Computed values

AM05 predicts that Ni has a C12 of 182.3 GPa, a C44 of 149.6 GPa, a largest atomic spin magnetic moment of 0.583 μB, a Hill-averaged Poisson ratio of 0.294, a vL (polycrystal) of 6.269 km s⁻¹ and an aggregate shear-wave velocity VS of 3.385 km s⁻¹. When Ni (Fm-3m) is measured, the C12 is 151 GPa, the C44 is 124.2 GPa (single crystal, 300 K), the ordered moment is 0.62 μB (for Ni, neutron scattering), the Poisson's ratio is 0.31 (293 K), the longitudinal speed of sound is 5608 m/s (293 K, unmagnetized, soft) and the transverse speed of sound is 2929 m/s (293 K, unmagnetized, soft).
DFT-LDA predicts that 1T-VS2 (on the lattice of VSe2) has an electronic density of states near the Fermi level (within about 0.2 eV) of 0.863 states/eV per atom, a mean magnitude of the group velocity on the Fermi surface of 2.557 10⁵ m/s and a largest atomic spin magnetic moment of 0.000 μB.
GGA-PBE predicts that YBi2 (Cmce) (+1.8% shear strain between [001] and [100]) has a computed band gap of 0.0 eV.
rev-vdW-DF2 gives TaMoSe2Te2 (P-6m2) an average volume per atom of 23 Å3/atom.